Simulation summary

Compound & Symmetry & Case & Method & Result & expt. \\
\hline
Sn$_{2}$PtS$_{6}$ & - & freestanding sheet & r²SCAN & lattice constant a 3.630 Å; lattice constant b 18.76 Å; mean distance to the nearest neighbour 2.467 Å; height between the outermost atoms 2.974 Å & - \\
monoclinic TaPt$_{3}$Se$_{8}$ & C2/m & +1.6% uniaxial deformation along [001] & r²SCAN+D3(BJ) & lattice constant a 23.36 Å; lattice constant b 3.660 Å; lattice constant c 6.466 Å; density 8.714 g/cm³; mean distance to the nearest neighbour 2.531 Å; shortest distance from Ta to its first shell of neighbours 2.581 Å & - \\
cinnabar cadmium telluride & - & - & GGA-PBEsol & lattice constant a 4.508 Å; lattice constant c 10.24 Å; density 6.632 g/cm³; mean distance to the nearest neighbour 2.825 Å; shortest distance from Cd to its first shell of neighbours 2.825 Å; longest distance from Cd to its first shell of neighbours 2.830 Å & CdTe (F-43m): density = 5.8 g/cm³ (approximate, rounded value) \\
tetragonal Sc$_{2}$IrCo & P4/mmm & P4/mmm ordering, 33% unlike pairs & GGA-PBEsol & lattice constant a 4.427 Å; lattice constant c 3.151 Å; density 9.172 g/cm³; mean distance to the nearest neighbour 2.702 Å & - \\
orthorhombic Mg$_{2}$Pt$_{4}$B & Cmmm & - & r²SCAN & lattice constant a 4.171 Å; lattice constant b 11.90 Å; lattice constant c 4.210 Å; density 13.35 g/cm³; mean distance to the nearest neighbour 2.298 Å; shortest distance from Pt to its first shell of neighbours 2.086 Å & - \\
tetragonal CoPt$_{4}$Zn & P4/mmm & - & GGA-PBEsol & lattice constant a 2.736 Å; lattice constant c 11.21 Å; density 17.92 g/cm³; mean distance to the nearest neighbour 2.626 Å & - \\
triclinic C$_{18}$H$_{14}$O$_{2}$S$_{2}$ & P$\bar{1}$ & at a pressure of 2 GPa & r²SCAN+D3(BJ) & lattice constant a 3.612 Å; lattice constant b 9.599 Å; lattice constant c 10.20 Å; density 1.649 g/cm³; mean distance to the nearest neighbour 1.164 Å; shortest distance from S to its first shell of neighbours 1.719 Å & - \\
tetragonal Ti$_{3}$Co$_{5}$Al$_{2}$ & P4/mmm & - & GGA-PBEsol & lattice constant a 2.908 Å; lattice constant c 14.36 Å; density 6.729 g/cm³; mean distance to the nearest neighbour 2.500 Å; shortest distance from Ti to its first shell of neighbours 2.485 Å; longest distance from Ti to its first shell of neighbours 3.019 Å & - \\
Mo2S3 & P21/m & +0.5% uniaxial strain along [010] & r²SCAN & lattice constant a 6.136 Å; lattice constant b 3.222 Å; lattice constant c 8.683 Å; density 5.716 g/cm³; mean distance to the nearest neighbour 2.383 Å; shortest distance from S to its first shell of neighbours 2.321 Å & unstrained Mo2S3 (P21/m): density = 5.91 g/cm³ (288 K) \\
MgSrO4 & C2/m & at 12 GPa & HSE & lattice constant a 5.744 Å; lattice constant b 4.657 Å; lattice constant c 4.901 Å; density 4.485 g/cm³; mean distance to the nearest neighbour 1.695 Å; mean distance from the Mg site to its 10 nearest neighbours 2.404 Å & - \\
perovskite bismuth indate & Pna2$_{1}$ & +1.6% uniaxial deformation along [010] & r²SCAN & lattice constant a 5.942 Å; lattice constant b 5.728 Å; lattice constant c 8.380 Å; density 8.658 g/cm³; mean distance to the nearest neighbour 2.165 Å; shortest distance from O to its first shell of neighbours 2.140 Å & BiInO3 (Pna21): a = 5.955, b = 5.602, c = 8.386 Å (diffraction, on the paper's own axes) \\
Nb4ReMo & Cmmm & at 6 GPa & r²SCAN & lattice constant a 4.515 Å; lattice constant b 9.698 Å; lattice constant c 4.519 Å; density 10.97 g/cm³; mean distance to the nearest neighbour 2.746 Å; shortest distance from Mo to its first shell of neighbours 2.744 Å & - \\